First-principles data

[LDA] Cs₂Rb₂PI (R-3m): cell volume per atom = 49.5 Å3/atom
[PBEsol] Ga2AlP3 (P3m1), P3m1 order with 17% unlike pairs: E_rel (reference: P3m1 ordering, 33% unlike pairs) = -0.964 meV/atom
[rVV10] PbGeCTe (R3m) (remark: doubtful): c = 24.96 Å
[PBEsol] ordered Ge₁.₅Sn₁.₅N₄ (R-3m), +2% (11-20) biaxial strain: unit-cell parameter a = 6.200 Å, c = 15.26 Å, volumetric mass density = 6.829 g/cm³, mean NN distance = 1.999 Å, shortest bond length from N to its first coordination sphere = 1.907 Å, longest N bond length in the first coordination shell = 2.193 Å
[PET-OMat-S (machine-learned potential)] ordered Ga₀.₇₅Al₀.₂₅Sb (R3m), +1% uniaxial deformation along [0001]: strain energy Es = 0.813 meV/atom, tension-positive uniaxial stress = 0.871 GPa
[GFN1-xTB (tight binding)] 2H-Ge: cell volume per atom = 24.3 Å3/atom; vs observed: Ge (Fd-3m): volume 22.64 Å³/atom (298 K, diffraction)
[BLYP] ordered SrHf₀.₅Zr₀.₅O₃ (I4/m) (remark: doubtful: it includes the strain energy of another functional's geometry): E_f = -3.53 eV/atom
[r2SCAN] ZnCd₂SeTe₂ (Imm2), +2% (100) biaxial strain: average electron effective mass = 0.09 m₀
[SevenNet-l3i5 (machine-learned potential)] InB4Sb5 (Cm): shear modulus (VRH average) = 36.16 GPa, Hill-averaged Young's modulus = 91.36 GPa, Poisson's ratio (Voigt–Reuss–Hill average) = 0.263, Vickers hardness (empirical model) = 5.460 GPa, longitudinal wave velocity of the polycrystalline aggregate = 4.303 km/s, transverse wave speed cT in a polycrystalline solid = 2.439 km/s
[LDA] PbBaN₂C₂S₂Cl₂ (Pm), -2.4% uniaxial deformation along [010]: average electron effective mass = 0.83 m₀
[PBEsol] MoW₂N₃ (Amm2), ε_biax = +2% in the (001) plane, all other strains zero: near-Fermi-level density of states (DOS, window half-width ≈ 0.2 eV) = 0.544 states/eV per atom, strain energy Es = 22.97 meV/atom, average in-plane stress (σxx + σyy)/2 (tensile > 0) = 17.73 GPa
[r2SCAN] FeGe₂ (P4/mmm) (remark: doubtful: it includes the strain energy of another functional's geometry): E_f = 0.15 eV/atom
[PBEsol] ordered Sr₀.₅Ca₀.₅ZrO₃ (P4/mmm): average electron effective mass = 0.49 m₀
[PBEsol] CoMn (Pm-3m): cell volume per atom = 11.1 Å3/atom
[PBEsol] Cr3Ru3P2 (Pm), +1% biaxial strain in the (010) plane: unit-cell parameter a = 4.888 Å, cell length b = 2.785 Å, c = 7.361 Å, volumetric mass density = 8.635 g/cm³, mean NN distance = 2.343 Å, shortest bond length from Cr to its first coordination sphere = 2.279 Å
[PET-MAD-S 1.6 (machine-learned potential)] NbTiN₂ (P4/mmm), +1% uniaxial deformation along [110]: strain energy Es = 1.529 meV/atom, tension-positive uniaxial stress = 4.761 GPa